Q: What does PBE+D3(BJ) give for a neutral O vacancy (site 2 of 2) in BaO2 [Pnma] (24-atom cell)?
A: The calculated largest spacing between adjacent energy levels near the Fermi level is 3.426 eV and the calculated electronic gap between occupied and empty levels is 3.426 eV.

Q: What does rSCAN give for a S$_\text{N}$ center in BN [I-4m2, no. 119] (biaxial ε$_∥$ = -2% on (001), doping level 1/16)?
A: The calculated largest spacing between adjacent energy levels near the Fermi level is 3.923 eV and the calculated electronic gap between occupied and empty levels is 0.000 eV.
When undoped BN (h-BN, P63/mmc) is measured, the band gap is 5.9 eV (approximate).

Q: What does DFT-PBEsol give for a neutral V$_\text{O}$ center (site 4 of 8) in ordered Hf$_{0.25}$Zr$_{0.25}$Ti$_{0.5}$O$_2$ [Pm, no. 6] (24-atom simulation cell)?
A: The calculated largest spacing between adjacent energy levels near the Fermi level is 3.082 eV and the calculated electronic gap between occupied and empty levels is 0.036 eV.

Q: What does PBE0@PBE give for a neutral S$_\text{Se}$ center (site 4 of 5) in ordered W$_{0.8}$Mo$_{0.2}$SSe [Cm, no. 8] (30-atom simulation cell) (remark: doubtful: the step to a band edge, which was taken from another method's bands, may not hold here)?
A: The calculated largest spacing between adjacent energy levels near the Fermi level is 2.020 eV and the calculated electronic gap between occupied and empty levels is 2.020 eV.

Task: estimate the DFT-HSE06 result for a Nb$_\text{Zr}$ center (site 2 of 2) in Zr$_3$SiO$_8$ [Cmmm, no. 65] (1/6 substitution) (remark: doubtful).
Answer: calculated largest spacing between adjacent energy levels near the Fermi level 2.051 eV

Q: What does DFT-PBEsol give for TiBaO$_3$ [Pmm2, no. 25] (with -1% equibiaxial strain applied parallel to (100))?
A: The calculated largest spacing between adjacent energy levels near the Fermi level is 1.859 eV and the calculated electronic gap between occupied and empty levels is 1.859 eV.
In experiments on TiBaO3 (P4mm), the band gap is 3.3 eV (n-type).

Q: What does DFT (LDA) give for Sb substituting for Sn in PbSnF4 [C2221] (1 in 4)?
A: The calculated largest spacing between adjacent energy levels near the Fermi level is 2.470 eV and the calculated electronic gap between occupied and empty levels is 0.000 eV.
Measurements on undoped PbSnF4 (fluorite, Fm-3m) find a band gap of 3.5 eV (quenched to room temperature).

Q: What does HSE06@PBE give for a Na$_\text{Li}$ center (site 1 of 2) in ordered LiTa$_{0.5}$Nb$_{0.5}$O$_3$ [R3, no. 146] (1/8 substitution)?
A: The calculated largest spacing between adjacent energy levels near the Fermi level is 5.334 eV and the calculated electronic gap between occupied and empty levels is 5.334 eV.

Task: estimate the B3LYP result for Mg4ZnCdO6 [Pm].
Answer: calculated largest spacing between adjacent energy levels near the Fermi level 4.581 eV and calculated electronic gap between occupied and empty levels 4.581 eV

Task: estimate the HSE06@PBE result for GeP [C2/m, no. 12].
Answer: calculated largest spacing between adjacent energy levels near the Fermi level 0.754 eV and calculated electronic gap between occupied and empty levels 0.754 eV
In experiments on GeP (C2/m), the band gap is 0.9 eV.

Task: estimate the PBE0 result for a neutral vacancy on the Mg sublattice (V_{Mg}) in Cs2Mg2Br3I3 [P-6m2, hexagonal] (30-atom cell).
Answer: calculated largest spacing between adjacent energy levels near the Fermi level 4.081 eV, calculated electronic gap between occupied and empty levels 1.266 eV, total spin moment per cell 2 μ_B and largest atomic spin magnetic moment 0.314 μ_B

Q: What does DFT-PBEsol give for a Si$_\text{As}$ center (site 5 of 8) in ordered In$_{0.125}$Ga$_{0.875}$As [P1, no. 1] (1/16 substitution)?
A: The calculated largest spacing between adjacent energy levels near the Fermi level is 0.246 eV and the calculated electronic gap between occupied and empty levels is 0.000 eV.

Q: What does PBE0 give for a neutral Ga interstitial in InGaAl2N4 [Cm] (32-atom cell)?
A: The calculated largest spacing between adjacent energy levels near the Fermi level is 1.625 eV and the calculated electronic gap between occupied and empty levels is 0.000 eV.

Q: What does DFT-PBE give for a N$_\text{O}$ center (site 5 of 7) in SnP$_2$O$_7$ [P-1, no. 2] (1/28 substitution)?
A: The calculated largest spacing between adjacent energy levels near the Fermi level is 2.088 eV and the calculated electronic gap between occupied and empty levels is 1.039 eV.

Q: What does HSE06@PBE give for CdHg3I3Br5 [Pmm2]?
A: The calculated largest spacing between adjacent energy levels near the Fermi level is 2.169 eV and the calculated electronic gap between occupied and empty levels is 2.169 eV.

Q: What does PBE0 give for a neutral V$_\text{B}$ center in MgB$_2$TiO$_6$ [R-3, no. 148] (40-atom simulation cell)?
A: The calculated largest spacing between adjacent energy levels near the Fermi level is 2.370 eV, the calculated electronic gap between occupied and empty levels is 2.032 eV, the total spin moment per cell is 3 μ_B and the largest atomic spin magnetic moment is 0.657 μ_B.

Q: What does HSE06@PBE give for orthorhombic CaH$_2$?
A: The calculated largest spacing between adjacent energy levels near the Fermi level is 4.251 eV and the calculated electronic gap between occupied and empty levels is 4.251 eV.

Q: What does DFT-PBEsol give for Bi substituting for Ge in Mg2GeSiN4 [Pc] (1 in 4)?
A: The calculated largest spacing between adjacent energy levels near the Fermi level is 1.477 eV and the calculated electronic gap between occupied and empty levels is 0.095 eV.

Task: estimate the DFT-PBEsol result for a Pb$_\text{Al}$ center in wurtzite AlN [P6$_3$mc, no. 186] (2.78% Pb-doped, under +1% (0001) epitaxial strain).
Answer: calculated largest spacing between adjacent energy levels near the Fermi level 2.231 eV and calculated electronic gap between occupied and empty levels 0.085 eV
Experiment gives undoped AlN (2H, P63mc) a band gap of 6.2 eV (300 K).

Task: estimate the r²SCAN+rVV10 result for ZnMgSiO$_4$ [Imma, no. 74].
Answer: calculated largest spacing between adjacent energy levels near the Fermi level 3.421 eV and calculated electronic gap between occupied and empty levels 3.421 eV

Task: estimate the DFT (LDA) result for Zn$_2$BeS$_3$ [P3m1, no. 156].
Answer: calculated largest spacing between adjacent energy levels near the Fermi level 2.725 eV and calculated electronic gap between occupied and empty levels 2.725 eV

Q: What does DFT (LDA) give for ordered W$_{0.75}$Mo$_{0.25}$O$_3$ [Cm, no. 8] (remark: doubtful: the cell's symmetry or starting geometry may have kept it from a lower structure)?
A: The calculated largest spacing between adjacent energy levels near the Fermi level is 1.141 eV and the calculated electronic gap between occupied and empty levels is 1.141 eV.

Task: estimate the PBEsol+D3 result for a Ga$_\text{Al}$ center in AlBNP [P3m1, no. 156] (1/9 substitution).
Answer: calculated largest spacing between adjacent energy levels near the Fermi level 0.566 eV and calculated electronic gap between occupied and empty levels 0.566 eV

Q: What does HSE06+D3(BJ) give for a neutral Se$_\text{i}$ center in trigonal Se (27-atom simulation cell)?
A: The calculated largest spacing between adjacent energy levels near the Fermi level is 0.684 eV and the calculated electronic gap between occupied and empty levels is 0.684 eV.
Experiment gives undoped Se (P3121) a band gap of 1.8 eV (298 K).

Task: estimate the HSE06@PBE result for fergusonite TaLuO$_4$ [C2/c, no. 15].
Answer: calculated largest spacing between adjacent energy levels near the Fermi level 5.924 eV and calculated electronic gap between occupied and empty levels 5.924 eV

Q: What does revPBE+D3(BJ) give for C substituting for As in CuAu-ordered GaAlAs2 [P-4m2] (1 in 16)?
A: The calculated largest spacing between adjacent energy levels near the Fermi level is 1.241 eV and the calculated electronic gap between occupied and empty levels is 0.000 eV.

Task: estimate the PW91 result for a C$_\text{B}$ center in BAs [I-4m2, no. 119] (25% C-doped, under -0.8% (001) epitaxial strain).
Answer: calculated largest spacing between adjacent energy levels near the Fermi level 0.675 eV and calculated electronic gap between occupied and empty levels 0.000 eV
In experiments on undoped BAs (cubic, F-43m), the band gap is 1.81 eV.

Q: What does HSE06@PBE give for Sn substituting for Si in stishovite (SiO2) [P42/mnm] (1 in 16)?
A: The calculated largest spacing between adjacent energy levels near the Fermi level is 6.450 eV and the calculated electronic gap between occupied and empty levels is 6.450 eV.
In experiments on undoped SiO2 (P42/mnm), the optical gap is 8.75 eV (single crystal, 290 K, optical absorption threshold).

Task: estimate the HSE06@PBE result for a neutral Zr$_\text{Hf}$ center (site 1 of 2) in ordered Hf$_{0.75}$Zr$_{0.25}$O$_2$ [I-42m, no. 121] (24-atom simulation cell).
Answer: calculated largest spacing between adjacent energy levels near the Fermi level 6.330 eV and calculated electronic gap between occupied and empty levels 6.330 eV

Q: What does r²SCANh give for a neutral Hg$_\text{Cd}$ center (site 4 of 4) in ordered Cd$_{0.8}$Hg$_{0.2}$S [Cm, no. 8] (30-atom simulation cell)?
A: The calculated largest spacing between adjacent energy levels near the Fermi level is 1.369 eV and the calculated electronic gap between occupied and empty levels is 1.369 eV.

Q: What does HSEsol give for Ti$_3$Se$_2$O$_4$ [C2, no. 5]?
A: The calculated largest spacing between adjacent energy levels near the Fermi level is 2.303 eV and the calculated electronic gap between occupied and empty levels is 2.303 eV.

Q: What does DFT-HSE06 give for a 2D sheet of MoS$_2$ (with -2.4% equibiaxial strain applied in the sheet plane)?
A: The calculated largest spacing between adjacent energy levels near the Fermi level is 2.493 eV and the calculated electronic gap between occupied and empty levels is 2.493 eV.